Within PET-MAD-S 1.6 (machine-learned potential), TiVGe₂ (Imm2, No. 44) (remark: doubtful: it relaxed to a cell whose proportions differ from the given one's by over 8%) is found to have an enthalpy of formation of -0.27 eV atom⁻¹.
Within rigid-ion Morse (force field), the (001) face of rutile SnO₂ (film thickness 9.7 Å) is found to have a surface formation energy of 2.50 J m-2.
A (10-10) film of Ru (≈12 Å thick, Ru → Fe substitution at the outermost Ru sites) was studied in DFT-PBEsol, where its density of electronic states g(E) within roughly 0.2 eV on either side of the Fermi level equals 1.119 states/eV per atom, its spin polarisation near the Fermi level equals -14.52 % and its highest spin magnetic moment among all atomic sites equals 2.500 Bohr magnetons.
Within DFT (LDA), CoRu₃Si₈ (Pm-3m, No. 221) is found to have a mass density of 5.812 g/cm³, a mean NN distance of 2.308 Å, an a-axis length of 5.514 Å, a mean nearest-neighbour (NN) distance of cobalt for a coordination number of 8 of 2.267 Å and a mean nearest-neighbour (NN) distance of ruthenium for a coordination number of 8 of 2.430 Å.
Within hybrid DFT (HSE06), a substitutional antimony impurity in a sheet of P (doped with 3.12% antimony, biaxially strained in-plane by +0.8%) (remark: doubtful) is found to have an EA of 3.73 eV.
Within DFT (LDA), WMo₃Te₇S (Pm, No. 6) is found to have a mean atomic volume of 23.8 Å3/atom.
Within DFT (LDA), Si₃GeN₄O₂ (P1, No. 1) is found to have a mass density of 3.350 g/cm³, a mean NN distance of 1.671 Å, an a-axis length of 4.892 Å, a lattice constant b of 5.261 Å, a c of 5.273 Å and a mean nearest-neighbour (NN) distance of silicon for a coordination number of 4 of 1.695 Å.
A sheet of Ta₃Te₅S was studied in DFT-PBEsol (remark: doubtful), where its work function equals 4.56 eV.
The (10-10) face of hcp Hf (P6₃/mmc, No. 194) (film thickness 10.9 Å) was studied in DFT-PBE (remark: doubtful: it includes the strain energy of another functional's geometry), where its surface formation energy equals 1.88 J m-2.
Experimentally, Ag (phase not stated) has a mean surface energy of 1.12 J/m² (at melting point). Within CHGNet 0.3.0 (machine-learned potential), the (11-20) face of Ag (R-3m, No. 166) (film thickness 7.1 Å) is found to have a surface formation energy of 0.62 J m-2.
Experimentally, C (P63/mmc) has a band gap of 0.0 eV (graphite, 0 K). Within HSEsol, graphite (C) (P6₃/mmc, No. 194) is found to have a theoretical band-gap energy of 0.00 eV.
The (10-10) face of LiAuSn₂ (P-3m1, No. 164) (film thickness 3.8 Å) was studied in rev-vdW-DF2 (remark: doubtful: it includes the strain energy of another functional's geometry), where its surface formation energy equals 0.68 J m-2.
Within DFT-PBEsol, an arsenic atom occupying a germanium lattice site (next to 2 Ge and 2 Sn) in SnGe₅ (Imm2, No. 44) (+1.6% biaxial strain in the (100) plane (cubic {110}), 4% As substitution) is found to have an a-axis length of 4.098 Å, a lattice constant b of 12.55 Å, a c of 5.927 Å, an average bond length at the dopant site (4 nearest neighbors) of 2.603 Å and a change in average atomic volume of 0.383 %.
In experiments on TiSe (Pnma), the volume is 17.56 Å³/atom (diffraction). TiSe (Pnma, No. 62) was studied in DFT-PBEsol, where its mean atomic volume equals 16.8 Å3/atom.
The (010) surface of PdNiSi2 (P21/m) (3.4 Å film) was studied in DFT-PBE, where its work function equals 4.59 eV.
Within vdW-DF-C09, a sheet of PdTa₂S₂Se₄ (C2/m, No. 12) (1L nanosheet) is found to have a density of electronic states g(E) within roughly 0.2 eV on either side of the Fermi level of 0.155 states/eV per atom.